{"formula": "cubic FeGaO3", "sg": "No. 221", "xc": "PET-OMat-S (machine-learned potential)", "cell volume per atom [Å³/atom]": 11.1}
{"formula": "monoclinic Al2GaInSb4", "sg": "No. 8", "xc": "DFT-r2SCAN", "cell volume per atom [Å³/atom]": 30.7}
{"formula": "D03 Fe3Ge", "experiment": "Fe3Ge (P63/mmc): volume = 12.21 Å³/atom (diffraction)", "xc": "DFT-PBEsol", "cell volume per atom [Å³/atom]": 11.3}
{"formula": "orthorhombic TiSi2O6", "sg": "No. 21", "case": "at 4 GPa", "xc": "DFT-PBEsol", "cell volume per atom [Å³/atom]": 15.2}
{"formula": "hexagonal ZrN", "sg": "No. 194", "experiment": "ZrN (Fm-3m): formation enthalpy = -1.89 eV/atom (298 K)", "xc": "PET-OMat-S (machine-learned potential)", "ΔH_f [eV per atom]": -1.47}
{"formula": "tetragonal MnAuSb", "sg": "No. 119", "xc": "DFT-PBE", "net magnetization [Bohr magnetons per atom]": 0.00}
{"formula": "Ba2AgSb", "sg": "Fm-3m", "xc": "PBE+D3", "remark": "doubtful", "cell volume per atom [Å³/atom]": 33.8}
{"formula": "SnHfO2S", "sg": "P4/mmm", "xc": "DFT-PBE", "remark": "doubtful: it includes the strain energy of another functional's geometry", "ΔH_f [eV per atom]": -1.97}
{"formula": "monoclinic TaPO", "sg": "No. 12", "xc": "DFT-PBEsol", "cell volume per atom [Å³/atom]": 19.0}
{"formula": "monoclinic Ta2O5", "sg": "No. 12", "case": "-0.5% biaxial strain in the (001) plane", "experiment": "unstrained Ta2O5 (phase not stated): density = 8.2 g/cm³ (printed as specific gravity)", "xc": "DFT (LDA)", "lattice parameter a [Å]": 7.039, "b [Å]": 7.508, "unit-cell parameter c [Å]": 3.791, "crystallographic density D_x [g/cc]": 8.022, "average nearest-neighbour interatomic distance [Å]": 1.908, "min. Ta–1NN distance [Å]": 1.887}
{"formula": "orthorhombic Ga3In2As5", "sg": "No. 44", "case": "-0.8% biaxial strain in the (001) plane", "experiment": "Ga0.6In0.4As (alloy, F-43m): band gap = 0.9 eV (polycrystal, direct, n-type, extrapolated to 0 K, optical absorption)", "xc": "DFT-r2SCAN", "calculated lowest direct bandgap [eV]": 0.447}
{"formula": "InGaAlN3", "sg": "Cmc21", "xc": "HSE06@PBE", "calculated energy band gap [eV]": 2.58}
{"formula": "monoclinic TaNO", "sg": "No. 12", "case": "+3% biaxial strain in the (001) plane", "experiment": "unstrained TaNO (C2/m): volume = 13.51 Å³/atom (diffraction)", "xc": "DFT-PBEsol", "cell volume per atom [Å³/atom]": 13.9}
{"formula": "orthorhombic FeMo", "sg": "No. 67", "case": "+2% uniaxial strain along [100]", "xc": "DFT-PBEsol", "cell volume per atom [Å³/atom]": 13.3}
{"formula": "BaAl2ZrO6", "sg": "P4/mmm", "xc": "DFT-PBEsol", "hole conductivity effective mass (directional harmonic mean) [m_0]": 1.871}
{"formula": "orthorhombic PdPtGeSi", "sg": "No. 31", "xc": "DFT-r2SCAN", "D(E) averaged from about 0.2 eV below to about 0.2 eV above E_F [states/eV per atom]": 0.227}
{"formula": "Ga3AlAs4", "sg": "Pm", "case": "+2% biaxial strain in the (001) plane", "xc": "DFT-PBEsol", "remark": "doubtful", "energy relative to the unstrained structure [meV per atom]": 8.904}
{"formula": "Pb2BiTaS6", "sg": "C2/m", "xc": "DFT-PBE", "hole conductivity effective mass (directional harmonic mean) [m_0]": 0.436}
{"formula": "CrB-type CaSi", "sg": "Cmcm", "case": "at 6 GPa", "xc": "DFT-PBE", "D(E) averaged from about 0.2 eV below to about 0.2 eV above E_F [states/eV per atom]": 0.443}
{"formula": "SnSSe", "case": "2D slab, +0.75% uniaxial strain in its plane, at right angles to a shortest lattice vector", "xc": "DFT-PBE", "lattice parameter a [Å]": 3.782, "b [Å]": 13.19, "average nearest-neighbour interatomic distance [Å]": 2.648, "geometric thickness (center to center of the outermost atoms) [Å]": 3.288, "min. S–1NN distance [Å]": 2.593, "longest S–neighbour distance in the first coordination sphere [Å]": 2.626}
{"formula": "tetragonal ZnCdTe2", "sg": "No. 115", "case": "-0.8% uniaxial strain along [001]", "xc": "DFT-PBEsol", "cell volume per atom [Å³/atom]": 30.7}
{"formula": "orthorhombic Sn2HfSiO8", "sg": "No. 47", "case": "+2% biaxial strain in the (001) plane, other dimensions held", "xc": "DFT-r2SCAN", "calculated energy band gap [eV]": 2.00}
{"formula": "Sb2SeTe2", "case": "2D slab, -0.5% uniaxial strain along a shortest lattice vector", "xc": "HSE06@PBE", "remark": "doubtful", "conduction band minimum below the vacuum level [eV]": 4.33}
{"formula": "ilmenite-type MnSnO3", "sg": "No. 148", "case": "at 5 GPa", "experiment": "MnSnO3 (R-3) at ambient pressure: a = 5.359, c = 14.505 Å (diffraction)", "xc": "DFT-PBEsol", "lattice parameter a [Å]": 5.322, "unit-cell parameter c [Å]": 14.15, "crystallographic density D_x [g/cc]": 6.361, "average nearest-neighbour interatomic distance [Å]": 2.045, "min. Mn–1NN distance [Å]": 2.067, "longest Mn–neighbour distance in the first coordination sphere [Å]": 2.273}